Computed values

GeSi<sub>3</sub> (space group #44) by Tersoff (force field) => lowest optical phonon at the zone centre (negative if imaginary) 132.7 cm⁻¹
alpha-CTa<sub>2</sub> by MACE-MPA-0 (machine-learned potential) => lowest optical phonon at the zone centre (negative if imaginary) 114.0 cm⁻¹
AgKO (space group #216) by PW91 => lowest optical phonon at the zone centre (negative if imaginary) 66.33 cm⁻¹
MoWN<sub>2</sub> (space group #156), +0.75% uniaxial strain along [0001] by DFT (PBEsol) => lowest optical phonon at the zone centre (negative if imaginary) 93.65 cm⁻¹
GeSi<sub>2</sub> (space group #119) by GFN1-xTB (tight binding) => lowest optical phonon at the zone centre (negative if imaginary) 82.30 cm⁻¹
4H-germanium carbide, +2% biaxial strain in the (0001) plane by r2SCAN meta-GGA => lowest optical phonon at the zone centre (negative if imaginary) 123.9 cm⁻¹
Sb<sub>2</sub>CS (space group #160) by PET-MAD-S 1.6 (machine-learned potential) => lowest optical phonon at the zone centre (negative if imaginary) 29.27 cm⁻¹
BiHfSrLiO<sub>6</sub> (space group #216) by PET-OMAD-S+D3(BJ) (machine-learned potential) => lowest optical phonon at the zone centre (negative if imaginary) -209.3 cm⁻¹
HfSTe, 2D form by PET-MAD-S 1.6 (machine-learned potential) => lowest optical phonon at the zone centre (negative if imaginary) 95.97 cm⁻¹
SnZrPb<sub>2</sub>O<sub>6</sub> (space group #25) by SevenNet-0 (machine-learned potential) => lowest optical phonon at the zone centre (negative if imaginary) -77.41 cm⁻¹
FeMn (space group #187) by MACE-MPA-0 (machine-learned potential) => lowest optical phonon at the zone centre (negative if imaginary) 122.6 cm⁻¹
AgNaClI (space group #160), at 2 GPa by DFT (PBE) => lowest optical phonon at the zone centre (negative if imaginary) 51.66 cm⁻¹
InBP<sub>2</sub> (space group #160) by PET-OMat-S (machine-learned potential) => lowest optical phonon at the zone centre (negative if imaginary) 56.15 cm⁻¹
barium calcium zirconium oxide (BaCaZr2O6) (space group Pmm2) by rigid-ion Morse (force field) => lowest optical phonon at the zone centre (negative if imaginary) -104.1 cm⁻¹
Al<sub>2</sub>SeS (space group #164), on the lattice of Ga2SeS by DFT-LDA => lowest optical phonon at the zone centre (negative if imaginary) 28.17 cm⁻¹
2H-silicon carbide (space group #186) by DFT (PBEsol) => lowest optical phonon at the zone centre (negative if imaginary) 253.4 cm⁻¹, mean electronic relative permittivity 7.128, long-wavelength refractive index (mean over directions) 2.670, birefringence (extraordinary less ordinary index) 0.070; vs experimental value: electronic permittivity = 6.51 (in the basal plane, long-wavelength limit of Cauchy fit to measured indices), refractive index = 2.6686 (2H, at 500 nm); SiC (phase not stated): size of the birefringence = 0.043 (visible)
Li3NbS4 (space group P-43m), +1.5% biaxial strain in the (001) plane by optB88-vdW => lowest optical phonon at the zone centre (negative if imaginary) 97.43 cm⁻¹
TiLa<sub>2</sub>MgO<sub>6</sub> (space group #148) by DFT (PBE) => lowest optical phonon at the zone centre (negative if imaginary) -39.93 cm⁻¹, mean electronic relative permittivity 5.215, long-wavelength refractive index (mean over directions) 2.284, birefringence (extraordinary less ordinary index) -0.073
cinnabar mercury telluride, at 2 GPa by MACE-MPA-0 (machine-learned potential) => lowest optical phonon at the zone centre (negative if imaginary) 26.08 cm⁻¹
TiVSi4 (space group Amm2) by PET-OMat-S (machine-learned potential) => lowest optical phonon at the zone centre (negative if imaginary) 174.4 cm⁻¹
CuCo2Ni (space group I4/mmm) by EAM (force field) => lowest optical phonon at the zone centre (negative if imaginary) 199.1 cm⁻¹
Cd<sub>3</sub>Y (space group #225), at 3 GPa by r2SCAN meta-GGA => lowest optical phonon at the zone centre (negative if imaginary) 106.6 cm⁻¹
hafnium silicate (space group #65), on the lattice of GeSiO4 by DFT (PBEsol) => lowest optical phonon at the zone centre (negative if imaginary) -175.4 cm⁻¹, mean electronic relative permittivity 4.226, long-wavelength refractive index (mean over directions) 2.056; vs experimental value: unstrained HfSiO4 (phase not stated): electronic permittivity = 3.8
SrCaO2 (space group R-3m), at 2 GPa by r2SCAN meta-GGA => lowest optical phonon at the zone centre (negative if imaginary) 145.8 cm⁻¹